Relaxed structures from a DFT study of Hf on Ga's site in GaSb (F-43m)

They can include metastable forms, forms that only their symmetry keeps from distorting, and reference structures, such as a clean host or a free molecule. Many lattices were held, and may come from another functional.

A supercell with the defect (31 Ga, 1 Hf and 32 Sb atoms, charge +1), relaxed in r2SCAN:
64
Lattice="0 12.2716 0 -12.2716 0 0 0 0 12.2716" pbc="T T T"
Ga -3.108 3.102 0.021
Ga -6.136 6.13 0.001
Ga 0 6.129 0
Ga -9.165 9.159 0.021
Ga -6.135 12.266 0.001
Sb -4.612 1.53 1.536
Sb -7.658 4.61 1.542
Sb -1.535 4.605 1.536
Sb -10.737 7.655 1.534
Sb -4.615 7.652 1.541
Sb -7.66 10.731 1.534
Sb -10.665 1.599 1.606
Sb -1.606 10.66 1.605
Ga -3.106 0.018 3.107
Ga -6.133 3.068 3.073
Ga -0.02 3.102 3.108
Ga -9.2 6.134 3.072
Ga -3.071 6.129 3.071
Ga -12.25 9.159 3.107
Ga -6.137 9.196 3.071
Ga -9.163 12.244 3.108
Sb -7.658 1.538 4.615
Sb -1.535 1.531 4.612
Sb -10.73 4.611 4.615
Sb -4.604 4.6 4.604
Sb -7.668 7.665 4.603
Sb -1.542 7.653 4.615
Sb -10.737 10.731 4.612
Sb -4.614 10.728 4.614
Ga -9.2 3.068 6.139
Ga -3.072 3.068 6.134
Ga -6.136 6.133 6.137
Ga -0.001 6.132 6.136
Ga -9.2 9.195 6.134
Ga -3.072 9.197 6.137
Ga -6.136 12.268 6.135
Ga 0 12.267 6.136
Sb -10.736 1.529 7.66
Sb -4.615 1.537 7.657
Sb -7.668 4.6 7.669
Sb -1.542 4.61 7.658
Sb -10.729 7.651 7.658
Sb -4.603 7.665 7.668
Sb -7.655 10.724 7.656
Sb -1.534 10.731 7.66
Ga -9.163 0.015 9.163
Ga -12.251 3.1 9.164
Ga -6.138 3.067 9.2
Ga -9.201 6.128 9.202
Ga -3.072 6.133 9.2
Ga -6.133 9.195 9.201
Ga -0.021 9.158 9.164
Ga -3.108 12.244 9.163
Sb -7.659 1.528 10.736
Sb -1.608 1.6 10.665
Sb -10.737 4.604 10.738
Sb -4.615 4.61 10.731
Sb -7.657 7.652 10.73
Sb -1.534 7.654 10.736
Sb -10.665 10.659 10.664
Sb -4.611 10.731 10.738
Ga -9.163 3.1 12.251
Ga -3.107 9.158 12.25
Hf 0 12.265 12.27

A supercell with the defect (107 Ga, 1 Hf and 108 Sb atoms, charge +1), relaxed in r2SCAN:
216
Lattice="0 18.4074 0 -18.4074 0 0 0 0 18.4074" pbc="T T T"
Ga -12.26 0 0
Ga -6.146 0 0
Hf 0 0 0
Ga -9.203 3.071 0
Ga -3.112 3.113 0.021
Ga -6.147 6.148 0.005
Ga 0 6.147 0
Ga -15.336 9.204 0
Ga -9.203 9.204 0
Ga -3.07 9.204 0
Ga -12.259 12.26 0.005
Ga 0 12.261 0
Ga -15.295 15.295 0.021
Ga -9.203 15.337 0
Sb -10.735 1.534 1.535
Sb -4.617 1.536 1.536
Sb -13.785 4.622 1.542
Sb -7.673 4.604 1.535
Sb -1.536 4.616 1.536
Sb -16.873 7.673 1.535
Sb -10.734 7.673 1.536
Sb -4.604 7.672 1.535
Sb -13.804 10.734 1.535
Sb -7.674 10.734 1.536
Sb -1.535 10.734 1.535
Sb -16.872 13.791 1.536
Sb -10.735 13.803 1.535
Sb -4.623 13.785 1.542
Sb -13.791 16.871 1.536
Sb -7.673 16.873 1.535
Sb -16.801 1.607 1.607
Sb -1.607 16.8 1.607
Ga -9.203 0 3.07
Ga -3.112 0.022 3.112
Ga -12.263 3.069 3.068
Ga -6.144 3.075 3.075
Ga -0.021 3.113 3.112
Ga -15.339 6.145 3.068
Ga -9.203 6.138 3.07
Ga -3.075 6.144 3.075
Ga -12.269 9.204 3.07
Ga -6.138 9.204 3.07
Ga 0 9.204 3.07
Ga -15.332 12.264 3.075
Ga -9.203 12.27 3.07
Ga -3.068 12.263 3.068
Ga -18.385 15.295 3.112
Ga -12.263 15.333 3.075
Ga -6.144 15.339 3.068
Ga -15.295 18.386 3.112
Sb -13.785 1.542 4.623
Sb -7.673 1.535 4.604
Sb -1.536 1.536 4.617
Sb -16.866 4.622 4.623
Sb -10.737 4.603 4.604
Sb -4.604 4.604 4.604
Sb -13.804 7.671 4.604
Sb -7.671 7.67 4.604
Sb -1.535 7.672 4.604
Sb -16.873 10.734 4.604
Sb -10.737 10.737 4.604
Sb -4.604 10.736 4.604
Sb -13.804 13.803 4.604
Sb -7.672 13.803 4.604
Sb -1.542 13.785 4.623
Sb -16.872 16.871 4.617
Sb -10.735 16.872 4.604
Sb -4.623 16.865 4.623
Ga -6.147 0.006 6.147
Ga 0 0 6.146
Ga -15.339 3.069 6.144
Ga -9.203 3.071 6.138
Ga -3.075 3.075 6.144
Ga -12.27 6.137 6.136
Ga -6.138 6.139 6.138
Ga -0.006 6.148 6.147
Ga -15.337 9.204 6.138
Ga -9.203 9.204 6.137
Ga -3.07 9.204 6.138
Ga -18.401 12.26 6.147
Ga -12.269 12.27 6.138
Ga -6.137 12.271 6.136
Ga -15.332 15.333 6.144
Ga -9.203 15.337 6.138
Ga -3.068 15.339 6.144
Ga -12.259 18.402 6.147
Sb -16.873 1.534 7.674
Sb -10.734 1.536 7.674
Sb -4.604 1.535 7.673
Sb -13.804 4.603 7.672
Sb -7.671 4.603 7.671
Sb -1.535 4.604 7.673
Sb -16.872 7.673 7.674
Sb -10.738 7.67 7.67
Sb -4.604 7.67 7.671
Sb -13.805 10.737 7.671
Sb -7.67 10.737 7.67
Sb -1.536 10.734 7.674
Sb -16.873 13.803 7.673
Sb -10.737 13.804 7.671
Sb -4.604 13.803 7.672
Sb -13.804 16.872 7.673
Sb -7.674 16.871 7.674
Sb -1.535 16.873 7.674
Ga -15.336 0 9.203
Ga -9.203 0 9.203
Ga -3.07 0 9.203
Ga -12.269 3.071 9.203
Ga -6.138 3.071 9.203
Ga 0 3.071 9.203
Ga -15.337 6.138 9.203
Ga -9.203 6.138 9.203
Ga -3.07 6.138 9.203
Ga -12.27 9.204 9.203
Ga -6.137 9.204 9.203
Ga 0 9.204 9.203
Ga -15.337 12.27 9.203
Ga -9.203 12.27 9.203
Ga -3.07 12.27 9.203
Ga -12.269 15.337 9.203
Ga -6.138 15.337 9.203
Ga 0 15.337 9.203
Sb -13.804 1.535 10.735
Sb -7.674 1.536 10.734
Sb -1.535 1.534 10.735
Sb -16.873 4.604 10.735
Sb -10.737 4.603 10.737
Sb -4.604 4.603 10.737
Sb -13.805 7.67 10.737
Sb -7.67 7.67 10.738
Sb -1.536 7.673 10.734
Sb -16.872 10.734 10.734
Sb -10.738 10.737 10.738
Sb -4.604 10.737 10.737
Sb -13.804 13.803 10.737
Sb -7.671 13.804 10.737
Sb -1.535 13.803 10.735
Sb -16.873 16.873 10.735
Sb -10.734 16.871 10.734
Sb -4.604 16.872 10.735
Ga -12.259 0.006 12.259
Ga 0 0 12.26
Ga -15.332 3.075 12.263
Ga -9.203 3.071 12.269
Ga -3.068 3.069 12.262
Ga -18.401 6.148 12.259
Ga -12.269 6.139 12.269
Ga -6.137 6.137 12.27
Ga -15.337 9.204 12.269
Ga -9.203 9.204 12.27
Ga -3.07 9.204 12.269
Ga -12.27 12.271 12.27
Ga -6.138 12.27 12.269
Ga -0.006 12.26 12.259
Ga -15.339 15.339 12.262
Ga -9.203 15.337 12.269
Ga -3.075 15.333 12.263
Ga -6.147 18.402 12.259
Sb -16.872 1.536 13.791
Sb -10.735 1.535 13.804
Sb -4.623 1.542 13.785
Sb -13.804 4.604 13.804
Sb -7.672 4.603 13.804
Sb -1.542 4.622 13.785
Sb -16.873 7.672 13.804
Sb -10.737 7.67 13.805
Sb -4.604 7.671 13.804
Sb -13.804 10.736 13.804
Sb -7.671 10.737 13.805
Sb -1.535 10.734 13.804
Sb -16.866 13.785 13.785
Sb -10.737 13.803 13.804
Sb -4.604 13.803 13.804
Sb -13.785 16.865 13.785
Sb -7.673 16.872 13.804
Sb -1.536 16.871 13.791
Ga -15.295 0.022 15.295
Ga -9.203 0 15.336
Ga -18.385 3.113 15.295
Ga -12.263 3.075 15.332
Ga -6.144 3.069 15.338
Ga -15.332 6.144 15.332
Ga -9.203 6.138 15.337
Ga -3.068 6.145 15.338
Ga -12.269 9.204 15.337
Ga -6.138 9.204 15.337
Ga 0 9.204 15.336
Ga -15.339 12.263 15.338
Ga -9.203 12.27 15.337
Ga -3.075 12.264 15.332
Ga -12.263 15.339 15.338
Ga -6.144 15.333 15.332
Ga -0.021 15.295 15.295
Ga -3.112 18.386 15.295
Sb -1.607 1.607 16.801
Sb -16.801 16.8 16.801
Sb -13.791 1.536 16.872
Sb -7.673 1.534 16.873
Sb -16.872 4.616 16.872
Sb -10.735 4.604 16.873
Sb -4.623 4.622 16.866
Sb -13.804 7.672 16.873
Sb -7.674 7.673 16.872
Sb -1.535 7.673 16.873
Sb -16.873 10.734 16.873
Sb -10.734 10.734 16.872
Sb -4.604 10.734 16.873
Sb -13.785 13.785 16.866
Sb -7.673 13.803 16.873
Sb -1.536 13.791 16.872
Sb -10.735 16.873 16.873
Sb -4.617 16.871 16.872
Ga -15.295 3.113 18.385
Ga -12.259 6.148 18.401
Ga -6.147 12.26 18.401
Ga -3.112 15.295 18.385

A supercell with the defect (31 Ga, 1 Hf and 32 Sb atoms, charge +1), relaxed in HSE06 with r2SCAN's correction to the forces for the k-mesh:
64
Lattice="0 12.2056 0 -12.2056 0 0 0 0 12.2056" pbc="T T T"
Ga -3.092 3.089 0.022
Ga -6.103 6.101 -0.001
Ga 0 6.101 0
Ga -9.115 9.113 0.022
Ga -6.103 12.204 0
Hf -0.001 12.201 0.001
Sb -4.586 1.526 1.526
Sb -7.616 4.589 1.533
Sb -1.526 4.584 1.526
Sb -10.679 7.62 1.526
Sb -4.59 7.614 1.532
Sb -7.62 10.679 1.526
Sb -10.603 1.6 1.6
Sb -1.604 10.6 1.605
Ga -3.09 0.022 3.091
Ga -6.101 3.054 3.055
Ga -0.022 3.089 3.091
Ga -9.15 6.105 3.054
Ga -3.054 6.1 3.054
Ga -12.184 9.112 3.092
Ga -6.104 9.151 3.054
Ga -9.115 12.182 3.092
Sb -7.615 1.533 4.59
Sb -1.526 1.526 4.585
Sb -10.672 4.589 4.588
Sb -4.578 4.579 4.578
Sb -7.627 7.629 4.578
Sb -1.533 7.614 4.59
Sb -10.68 10.678 4.585
Sb -4.588 10.673 4.588
Ga 0 -0.001 6.103
Ga -9.151 3.054 6.105
Ga -3.055 3.054 6.101
Ga -6.103 6.103 6.103
Ga 0.001 6.101 6.103
Ga -9.151 9.15 6.101
Ga -3.054 9.151 6.104
Ga -6.102 12.204 6.103
Sb -10.679 1.526 7.619
Sb -4.589 1.533 7.616
Sb -7.627 4.58 7.627
Sb -1.532 4.589 7.616
Sb -10.672 7.616 7.616
Sb -4.578 7.628 7.626
Sb -7.616 10.673 7.615
Sb -1.526 10.679 7.62
Ga -9.114 0.022 9.113
Ga -12.184 3.09 9.114
Ga -0.022 9.113 9.115
Ga -3.092 12.182 9.115
Ga -6.105 3.054 9.151
Ga -9.152 6.1 9.152
Ga -3.055 6.105 9.15
Ga -6.102 9.15 9.151
Sb -1.601 1.6 10.604
Sb -10.602 10.603 10.601
Sb -7.62 1.526 10.679
Sb -10.679 4.584 10.679
Sb -4.589 4.589 10.671
Sb -7.616 7.616 10.672
Sb -1.526 7.62 10.679
Sb -4.586 10.678 10.68
Ga -9.114 3.09 12.184
Ga -3.092 9.113 12.184

A supercell with the defect (31 Ga, 1 Hf and 32 Sb atoms, charge +1), relaxed in PBEsol with r2SCAN's correction to the forces for the k-mesh:
64
Lattice="0 12.2541 0 -12.2541 0 0 0 0 12.2541" pbc="T T T"
Ga -3.103 3.103 0.02
Ga -12.253 6.128 -0.001
Ga -6.127 6.126 0.001
Ga -9.151 9.153 0.023
Sb -4.602 1.532 1.532
Sb -7.646 4.606 1.541
Sb -1.53 4.603 1.53
Sb -4.606 7.645 1.541
Sb -10.721 7.652 1.532
Sb -7.646 10.723 1.529
Sb -10.655 1.594 1.602
Sb -1.594 10.658 1.594
Ga -3.099 0.02 3.099
Ga -6.124 3.064 3.068
Ga -0.02 3.1 3.1
Ga -9.188 6.13 3.066
Ga -3.065 6.121 3.067
Ga -12.235 9.152 3.101
Ga -6.13 9.187 3.067
Ga -9.149 12.229 3.102
Sb -7.647 1.54 4.609
Sb -1.532 1.533 4.602
Sb -10.714 4.608 4.607
Sb -4.597 4.597 4.597
Sb -1.541 7.647 4.607
Sb -7.657 7.658 4.597
Sb -10.722 10.721 4.602
Sb -4.605 10.716 4.604
Ga -12.251 0.002 6.124
Ga -9.189 3.066 6.132
Ga -3.068 3.065 6.124
Ga -6.127 6.127 6.127
Ga -0.001 6.126 6.127
Ga -9.191 9.186 6.125
Ga -3.068 9.188 6.13
Ga -6.128 12.252 6.128
Sb -4.609 1.54 7.646
Sb -1.54 4.607 7.646
Sb -10.714 7.644 7.648
Sb -7.646 10.711 7.646
Sb -1.529 10.723 7.646
Sb -10.722 1.531 7.652
Sb -7.657 4.598 7.657
Sb -4.596 7.659 7.657
Ga -3.102 12.23 9.149
Ga -9.154 0.016 9.154
Ga -12.238 3.098 9.155
Ga -6.133 3.065 9.188
Ga -9.189 6.121 9.191
Ga -3.066 6.131 9.187
Ga -6.125 9.186 9.191
Ga -0.022 9.152 9.151
Sb -7.652 1.531 10.721
Sb -1.605 1.596 10.656
Sb -10.723 4.6 10.723
Sb -4.608 4.609 10.711
Sb -7.647 7.645 10.715
Sb -1.531 7.652 10.722
Sb -10.655 10.649 10.655
Sb -4.602 10.721 10.722
Hf -12.251 0.001 12.249
Ga -9.154 3.098 12.237
Ga -3.101 9.151 12.235
Ga -6.125 0.002 12.251
